Measurements on unstrained CdSe (P63mc) find a volume of 28.05 Å³/atom (diffraction). wurtzite cadmium(II) selenide [P63mc, #186] (-1% biaxial strain in the (10-10) plane) was studied in Stillinger-Weber (force field), where its cell volume per atom equals 27.3 Å3/atom.
tetragonal Co2NiCdN [P4/mmm, #123] (on the lattice of Co2NiZnN) was studied in GGA-PBEsol, where its density of electronic states g(E) within roughly 0.2 eV on either side of the Fermi level equals 0.931 states/eV per atom, its near-EF spin polarization equals -2.85 % and its largest local magnetic moment (spin contribution) equals 0.488 μ_B.
Within HISS+SOC, hexagonal KAuCl2 [P63/mmc, #194] is found to have a frequency of the lowest Γ-point optical mode (negative values denote imaginary frequencies) of 11.61 cm^-1.
Experimentally, BI3 (P63/m) has a volume of 38.48 Å³/atom (diffraction). Within rVV10, hexagonal BI3 (triiodoborane) [P63/m, #176] is found to have a cell volume per atom of 37.2 Å3/atom.
monoclinic CsSnH [P21/m, #11] was studied in PBEsol+SOC (remark: without LO-TO splitting), where its highest-frequency Γ mode without LO–TO splitting equals 1500 cm^-1.
Within GW (G0W0 from HSE06), rhombohedral Na4BaP2 [R-3m, #166] is found to have a calculated lowest direct bandgap of 1.725 eV.
tetragonal Mg2ScCu [I4/mmm, #139] was studied in PET-OMat-S (machine-learned potential), where its cell volume per atom equals 19.7 Å3/atom.
tetragonal Ru3CdSiGe [I4/mmm, #139] was studied in rev-vdW-DF2, where its density of electronic states g(E) within roughly 0.4 eV on either side of the Fermi level equals 0.630 states/eV per atom.